First-principles data

Zr<sub>2</sub>HfSe<sub>6</sub> (space group P-3m1) | r2SCAN | ρ: 5.75 g/cc | energy above the convex hull of competing phases: 1 meV/atom | cohesion energy: 5.23 eV/atom
Ga<sub>2</sub>Ni<sub>6</sub>Sm<sub>3</sub> (space group Im-3m) | r2SCAN | mean atomic volume: 16 Å3/atom; vs observed: volume = 16.45 Å³/atom (diffraction)
PtZr<sub>2</sub> (space group I4/mcm) | r2SCAN | magnetic moment: 0.0 μB per atom
InAuTe<sub>2</sub> (space group I-42d) | HSE06 (remark: without spin-orbit coupling) | calculated bandgap: 0.1 eV
Be<sub>2</sub>Lu<sub>2</sub>GeO<sub>7</sub> (space group P-42<sub>1</sub>m) | r2SCAN | mean atomic volume: 11 Å3/atom
In<sub>3</sub>AgCs<sub>2</sub>F<sub>12</sub> (space group R-3m) | r2SCAN+rVV10 | mean atomic volume: 18 Å3/atom
LaHfSbO6 (space group P312), (0001) surface | r2SCAN | surface energy: 1.1 J/m^2
ZrSnO3 (space group I4/m) | r2SCAN | enthalpy of formation: -2.6 eV/atom
Ag2BeSnS4 (space group I-4) | HSE06+D3 | calculated direct band gap: 2.22 eV | ρ: 4.81 g/cc | energy above the convex hull of competing phases: -3 meV/atom
Ba2PtSb2 (space group C2/m) | r2SCAN+rVV10 | magnetic moment: 0.0 μB per atom
ScBiS<sub>3</sub> (space group Pnma) | r2SCAN+rVV10 | ρ: 5.01 g/cc | energy above the convex hull of competing phases: 8 meV/atom | cohesion energy: 4.52 eV/atom
GaMnY (space group Pnma) | r2SCAN | ρ: 5.76 g/cc | energy above the convex hull of competing phases: -1 meV/atom | cohesion energy: 3.91 eV/atom | density of states at the Fermi energy: 0.31 per eV per atom
Ni3Sn-type InNi<sub>3</sub> | r2SCAN+rVV10 | ρ: 9.64 g/cc | energy above the convex hull of competing phases: 40 meV/atom | cohesion energy: 4.41 eV/atom | density of states at the Fermi energy: 0.66 per eV per atom
Ga<sub>2</sub>Ru<sub>2</sub>BaB (space group P4/mmm) | r2SCAN | K<sub>0</sub>: 90 GPa
Sb<sub>2</sub>AsS<sub>2</sub> (space group C2/m) | the study of doping limits (r2SCAN+rVV10, against HSE06's band edges) | CBM energy minus n-type Fermi-level pinning energy: 0.05 eV | p-type pinning energy relative to the VBM: -0.30 eV
AlZr<sub>2</sub>N MAX phase | r2SCAN | elongation ratio of the Wulff shape: 1.34 | equilibrium crystal shape (ECS) flatness: 1 | fractional area of the dominant set of symmetry-equivalent faces on the Wulff polyhedron: 38 % | area-weighted mean surface energy from the Wulff construction: 1.809 J/m^2 | energy of formation for a particle 5 nanometres in size: -0.966 eV/atom | equilibrium crystal shape (ECS) sphericity Ψ: 0.94
Sr<sub>2</sub>BaSiO<sub>5</sub> (space group I4/mcm) | r2SCAN | ρ: 5.22 g/cc | energy above the convex hull of competing phases: 5 meV/atom | cohesion energy: 5.94 eV/atom
CaKAsTe<sub>3</sub> (space group P2<sub>1</sub>/c), (111) slab | r2SCAN+rVV10 | surface energy: 0.3 J/m^2
Sc<sub>5</sub>As<sub>4</sub>Te (space group Immm) | r2SCAN+rVV10 | mean atomic volume: 21 Å3/atom
Rh<sub>5</sub>VMg<sub>2</sub>B<sub>2</sub> (space group P4/mbm) | r2SCAN+rVV10 | K<sub>0</sub>: 214 GPa
HfCaSb<sub>2</sub> (space group R-3m) | r2SCAN | shear modulus: 36 GPa | E-modulus: 90 GPa
Sn<sub>2</sub>CuSb<sub>3</sub> (space group Cc) | r2SCAN+rVV10, for its lowest face | E<sub>surf</sub>: 0.61 J/m^2 | work function: 4.81 eV
CeRhGa3 (space group Cmcm) | r2SCAN | enthalpy of formation: -0.8 eV/atom
YSiI (space group P-3m1) | r2SCAN+rVV10 | mean atomic volume: 27 Å3/atom